Formula; Space group; System; Method; Remark; Result; experimental value
AlTaO4 (aluminum tantalate); I-4m2; (100) surface, t_film = 5.7 Å; LDA; -; surface energy γ 1.39 J m⁻²; -
GaS (gallium(II) sulfide); P6_3mc; sheet, thickness of 3 layers; PBEsol+D3; -; VBM depth below vacuum 5.69 eV; GaS (P63/mmc): ionisation energy = 6.5 eV (ultraviolet photoemission in ultrahigh vacuum)
CGeSi2; P3m1; neutral antisite C on the Si sublattice (CSi) (3-fold site), 36 atoms per supercell, pure elements as reference; SevenNet-0 (machine-learned potential); doubtful: it relaxed to a cell whose proportions differ from the given one's by over 8%; formation enthalpy 1.85 eV; -
AlBN2; R3m; (11-20) surface, 8.5 Å film; PW91; -; VBM depth below vacuum 5.02 eV; -
Se3TeW2; Cm; neutral antisite W on the Te sublattice (WTe), 24-atom simulation cell; LDA; doubtful; "total magnetic moment per cell 0.394 μ_B; largest local spin magnetic moment μ_spin 0.150 μ_B"; -
Fe2Ni; I4/mmm; ε_biaxial = -2%, strain plane (001); PBE; -; "near-Fermi-level density of states (DOS, window half-width ≈ 0.4 eV) 0.878 states/eV per atom; degree of spin polarisation around EF -13.49 %; largest local spin magnetic moment μ_spin 2.459 μ_B"; -
Ga6TeSe5; Cm; sheet, 1 layer; HSE06@PBE; doubtful; VBM depth below vacuum 5.97 eV; -
GaNbC2; P63mc; (10-10) surface, 5.9 Å film; PBEsol; -; EA 2.99 eV; -
FeNi; R-3m; (10-10) surface, t_film = 4.4 Å; PBE; -; surface energy γ 2.19 J m⁻²; -
AuPd; R-3m; -; PBE; doubtful; near-Fermi-level density of states (DOS, window half-width ≈ 0.2 eV) 0.660 states/eV per atom; -
Cd2Hg3SeTe4; Imm2; (100) surface, t_film = 6.8 Å; PBE; -; surface energy γ 0.16 J m⁻²; -
low cristobalite (silica); -; -; HSE06@PBE; -; theoretical minimum direct band gap 7.263 eV; SiO2 (P42/mnm): optical gap = 8.75 eV (single crystal, 290 K, optical absorption threshold)